r2SCAN+D4 gives BiLa2O3Br3 (P21/m, #11) a density ρ of 6.60 g/cm^3.
rev-vdW-DF2 gives La2PtI2 (R-3m) a volume of 35 Å^3/atom.
PBE predicts that K4Cl (P-3m1, #164) has a net magnetic moment μ of 0.0 μB per atom.
r2SCAN gives Zr5Sb4 (P63/mcm, #193) a density ρ of 7.82 g/cm^3, an energy relative to competing phases of 49 meV per atom, an atomization energy per atom of 5.07 eV atom⁻¹ and a DOS at EF of 0.70 per eV per atom.
r2SCAN predicts that Cd2K2GeAs (P4mm, #99) has a volume of 28 Å^3/atom.
r2SCAN gives RbPt4Si4 (I4/m) a density ρ of 9.82 g/cm^3, an energy relative to competing phases of -70 meV per atom, an atomization energy per atom of 5.40 eV atom⁻¹ and a DOS at EF of 0.12 per eV per atom.
r2SCAN predicts that Ra2PdH4 (P-3m1) has a calculated bandgap energy of 0.2 eV.
r2SCAN gives Zr2N2Se (P63/mmc) (temperature: 300) a maximum directional lattice thermal conductivity at room temperature from the Boltzmann transport equation with r2SCAN of 21.27 W/(m K), an isotope-pure κph at room temperature, averaged over directions (BTE, r2SCAN) of 20.24 W/(m K), a proportion of heat-carrying phonon scattering due to four-phonon interactions in an r2SCAN BTE calculation at room temperature of 5 % and a Λ50 at room temperature (phonon BTE, r2SCAN) of 43.8 nm.
r2SCAN predicts that InKCl3F (P-6, #174) has a density ρ of 2.53 g/cm^3 and an atomization energy per atom of 3.32 eV atom⁻¹.
r2SCAN gives Sc6N2H7 (P-31m) a 300 K resistivity of 8-nm-wide square nanowires calculated with the r²SCAN functional of 54.0 μΩ·cm.
PBE gives ZnAu2Ti (Fm-3m, #225) a heat of formation of -0.4 eV atom⁻¹.
r2SCAN predicts that Cu4Ba2Li5 (R3m, #160) has a density ρ of 3.40 g/cm^3, an energy relative to competing phases of 24 meV per atom, an atomization energy per atom of 2.51 eV atom⁻¹ and a DOS at EF of 0.55 per eV per atom.
Measurements on LaSb (Fm-3m) find a volume of 33.93 Å³/atom (diffraction). r2SCAN+rVV10 predicts that rock-salt LaSb (Fm-3m) has a volume of 35 Å^3/atom.
In the lab, Ga2S3 (Cc) shows a highest zone-centre phonon of 411 cm⁻¹ (powder, infrared spectroscopy). r2SCAN+rVV10 gives Ga2S3 (R-3m, #166) (remark: without LO-TO splitting) a top zone-centre optical mode of 347 cm⁻¹.
r2SCAN+rVV10 gives InTl3Cl4 (Im-3m, #229) (remark: without LO-TO splitting) a top zone-centre optical mode of 101 cm⁻¹.
HSE06, of the electrons alone, at long wavelengths predicts that NbLuO4 (I41/amd, #141) has a refractive index anisotropy (Δn) of 0.125 and a n of 1.909.
PBEsol, Reuss's bound at 300 K gives Nd4N3S (Pm-3m, #221) a Reuss-averaged bulk modulus at room temperature (PBEsol) of 123.6 GPa.
Experimentally, Te2SO7 (Pmn21) has a density of 4.61 g/cm³ (calculated from X-ray cell). r2SCAN+rVV10 predicts that Te2SO7 (Pmn21, #31) has a density ρ of 4.65 g/cm^3, an energy relative to competing phases of -45 meV per atom and an atomization energy per atom of 4.07 eV atom⁻¹.
r2SCAN, from the Fermi surface predicts that Pb2Rh3S2 (R-3m, #166) has an average plasma frequency ωp of 2.74 eV.
r2SCAN gives Ga3InBa (I-4m2, #119) a volume of 24 Å^3/atom.
r2SCAN gives Sc3AsS2 (Immm) a width of the energy window where the principal components of Re ε differ in sign of 0.00 eV, a C* of 10, a L* of 49, an a* value of 0.00, a colour coordinate b* of -10 and a smallest principal plasma frequency ħω_p of 5.08 eV.
PBEsol+DMFT at 600 K with no U on the anions predicts that FeN (F-43m, #216) (double counting: following, kelvin: 600) has a magnetic-ion contribution to the states at the poorer edge of the DMFT gap (0 if there is no gap or a wide band sets it) of 0.0 %.
HSE06 gives KBF4 (Cmcm, #63) a calculated bandgap energy of 10.3 eV.
r2SCAN gives MoNbRbO6 (Ima2, #46) a net magnetic moment μ of 0.0 μB per atom.